Computed values

r²SCAN predicts that Pb substituting for Mg in MgLaCuGa2 [I-4m2] (1-in-5 replacement) has an electronic density of states near the Fermi level (within about 0.4 eV) of 0.391 states/eV per atom. SG4 predicts that Pb substituting for Al (site 1 of 3) in Ca2MgAg3Al4 [C222] (1 in 12) has an electronic density of states near the Fermi level (within about 0.4 eV) of 0.476 states/eV per atom. HSE06+D3(BJ) predicts that SnTeS [P42mc] has an electronic density of states near the Fermi level (within about 0.4 eV) of 0.104 states/eV per atom and a formation energy referenced to the P42/nmc phases of SnS2 and SnTe2 of 67.08 meV per atom. rev-vdW-DF2 predicts that a neutral Ti vacancy (site 3 of 3) in ordered Zr0.5Ti1.5CS [P3m1] (32-atom host supercell) has an electronic density of states near the Fermi level (within about 0.4 eV) of 0.334 states/eV per atom. r²SCAN predicts that TiZnBi [I4/mmm] has a ΔHf of -0.21 eV per atom. HSE gives Ba2CuF6 [Cmce] (remark: doubtful) a calculated largest gap near EF of 4.751 eV. SOGGA gives Sr3Cu2Zn2As4 [P-3m1] an electronic density of states near the Fermi level (within about 0.4 eV) of 0.106 states/eV per atom. r²SCAN predicts that a neutral Nb vacancy in NbPd6Cu [P4/mmm] (32-atom supercell, elemental reference states) has a formation enthalpy of 3.48 eV. r²SCAN+SOC gives neutral interstitial Hf in Hf5Pt3 [P63/mcm] (32-atom host supercell) an electronic density of states near the Fermi level (within about 0.4 eV) of 0.807 states/eV per atom. HISS+SOC predicts that Hf2Pt2AlSb [I-42d] has a calculated VBM–CBM gap of 1.30 eV. GGA-PBEsol gives MgCuSb [P63mc] a V/N of 19.2 Å³ per atom. Experiment gives MgCuSb (F-43m) a volume of 19.55 Å³/atom (diffraction). GGA-PBEsol gives Sr4Ir2CdIn3 [Cm] an electronic density of states near the Fermi level (within about 0.4 eV) of 0.633 states/eV per atom and a formation energy referenced to the C2/m phases of Sr2IrCd2 and Sr2IrIn2 of 13.32 meV per atom. r²SCAN gives TlCdSb (010) [Pnma] (7.4 Å thick) a nearest-neighbor distance averaged over all atoms of 2.988 angstrom, a film thickness (nucleus to nucleus) of 5.282 angstrom and a shortest interatomic distance d_min of 2.823 angstrom. r²SCAN+rVV10 gives Cl substituting for Te in Zr2N2Te [P63/mmc] (1-in-6 replacement) an electronic density of states near the Fermi level (within about 0.4 eV) of 0.097 states/eV per atom. GGA-PBEsol predicts that Ge6Si5C [Pm] has an electronic density of states near the Fermi level (within about 0.4 eV) of 0.083 states/eV per atom. TASK predicts that NaTaN2 (110) [I-42d] (7.5 Å thick) has a calculated VBM–CBM gap of 2.41 eV.